* Sc4BiTe3 (Pmm2): AM05 density of states within about 0.4 eV of the Fermi level 0.670 states/eV per atom
* Sc2Si3 (Fdd2), (100) surface, 9.0 Å film: r2SCAN density of states within about 0.2 eV of the Fermi level 0.523 states/eV per atom
* BaCa2Al (P21/m, No. 11): r2SCAN volume 40.3 Å³/atom
* Ru3Rh (P63/mmc, No. 194): r2SCAN density of states within about 0.4 eV of the Fermi level 0.887 states/eV per atom
* Fe6CoPd3Ni2 (P4mm), Li substituting for Pd (site 2 of 3), 8.33% Li: r2SCAN density of states within about 0.4 eV of the Fermi level 0.664 states/eV per atom, spin polarisation near the Fermi level -61.33 %, net spin moment of the cell 89.88 μB, largest spin moment on one atom 3.213 μB
* Zr5S4 (I4/m): PBEsol density of states within about 0.4 eV of the Fermi level 0.660 states/eV per atom
* CaMg5Cu2 (Immm, No. 71): LDA energy of formation -0.06 eV/atom
* Mg8Au3Sn2 (Cmmm, No. 65), (010) face, 20.5 Å film: r2SCAN work function 4.48 eV
* RuO2 (Pa-3), Bi substituting for Ru, 12.5% Bi: HISS density of states within about 0.4 eV of the Fermi level 0.183 states/eV per atom
* Ra2ScWO6 (Fm-3m, No. 225), Ta-on-W substitution, 1 in 4: PBEsol density of states within about 0.4 eV of the Fermi level 0.248 states/eV per atom
* Rh2Pt4In3Sn5 (Pm, No. 6): r2SCAN (remark: doubtful: the k-mesh, or the interpolation on it, may be too coarse) lattice constant a 7.281 Å, lattice constant b 4.154 Å
* MgCd2Hg2Te5 (Cm, No. 8), Ga-on-Hg substitution (site 1 of 2), 1 in 6: r2SCAN lattice constant a 15.23 Å, lattice constant b 4.687 Å, lattice constant c 11.26 Å, mean distance from the doped site to its 4 nearest neighbours 2.720 Å, change in volume per atom -0.169 %
* Ag4SnSiS2Te4 (Cm, No. 8): r2SCAN energy of formation -0.19 eV/atom
* Bi2Se2Te (C2/m): HSE06+D3 lattice constant a 7.311 Å, lattice constant b 4.221 Å, lattice constant c 10.32 Å, density 7.546 g/cm³, mean distance to the nearest neighbour 2.928 Å, mean distance from Se to its 3 nearest neighbours 2.854 Å; vs observed: Bi2Se2Te (skippenite, R-3m): density 7.94 g/cm³ (calculated from X-ray cell)
* modified spinel dimagnesium silicate, Nb-on-Si substitution, 1 in 4: PBEsol theoretical widest gap near the Fermi level 3.559 eV, theoretical gap between filled and empty levels 0.357 eV; vs observed: undoped Mg2SiO4 (Pnma): optical gap 8.4 eV (optical absorption and reflectivity)
* AgAuPdSn (P3m1, No. 156): r2SCAN lattice constant a 3.147 Å, lattice constant c 8.703 Å, density 11.79 g/cm³, mean distance to the nearest neighbour 2.762 Å, shortest distance between two atoms 2.690 Å
* Fe2As2SbP (C2/m, No. 12): PET-OMat-S (machine-learned potential) transverse speed of sound in a polycrystal 3.293 km/s, elastic Debye temperature 432.9 K
* CuMn2Sn2 (P2/c, No. 13), Bi-on-Sn substitution (6-fold site), 1 in 12: r2SCAN substitution energy 0.51 eV
* Pd2AuSn4 (R-3m, No. 166), (0001) face, 9.2 Å film: MS-PBEl density of states within about 0.2 eV of the Fermi level 0.628 states/eV per atom
* W2V2S7Se (P1, No. 1), Sb-on-vanadium substitution (site 1 of 2), 1 in 4: r²SCAN+D3(BJ) density of states within about 0.4 eV of the Fermi level 0.125 states/eV per atom, spin polarisation near the Fermi level 10.44 %, net spin moment of the cell 3.841 μB, largest spin moment on one atom 1.223 μB
* Y2Mo2O7 (Fd-3m), Sr substituting for Y, 1 in 8: PBEsol density of states within about 0.4 eV of the Fermi level 0.321 states/eV per atom, spin polarisation near the Fermi level 77.79 %, net spin moment of the cell 15 μB, largest spin moment on one atom 1.212 μB
* Co2Ni2GeSi3 (Pm, No. 6), neutral Si antisite on the Ge site, 32-atom cell, from the pure elements: r²SCAN+rVV10+SOC (remark: doubtful: it includes the strain energy of another functional's geometry) defect formation energy -0.53 eV
* TaMo3S4Te4 (Pm, No. 6), I-on-Te substitution (site 3 of 4), 1 in 8: r²SCAN+rVV10 substitution energy -0.44 eV
* Ta2Co5NiAl4 (I4/mmm, No. 139): LDA (remark: doubtful: it includes the strain energy of another functional's geometry) energy of formation -0.54 eV/atom
* Cs2GeCl4Br2 (I4/mmm): r2SCAN (remark: doubtful) hole mass (harmonic mean over directions) 1.552 m_e
* LiCaSn (P-6m2, No. 187), (11-20) face, 7.3 Å film: mBEEF (remark: doubtful: it includes the strain energy of another functional's geometry) surface energy 0.78 J/m2
* Sc6As2Te3Se (C2/m, No. 12), neutral Sc monovacancy (next to 2 As, 1 Se and 3 Te), 36-atom cell: r²SCAN+SOC density of states within about 0.4 eV of the Fermi level 0.450 states/eV per atom
* MgSc4C2S (P-6m2, No. 187), neutral S monovacancy, 32-atom cell, from the pure elements: PET-OMat-S (machine-learned potential) defect formation energy 3.81 eV
* InAlP2 (I-42d), (110) surface, 8.0 Å film: r²SCAN+D3(BJ) ionization energy 5.80 eV
* Ca4Au5In (P4/mmm, No. 123), (110) face, 5.0 Å film: HSE06 work function 2.91 eV
* YScN2 (C2/m), C substituting for N (next to 5 Sc and 1 Y), 1 in 16: r2SCAN theoretical widest gap near the Fermi level 0.248 eV, theoretical gap between filled and empty levels 0.000 eV
* Ag3CuAl2 (P3m1, No. 156): HSE06 density of states within about 0.4 eV of the Fermi level 0.249 states/eV per atom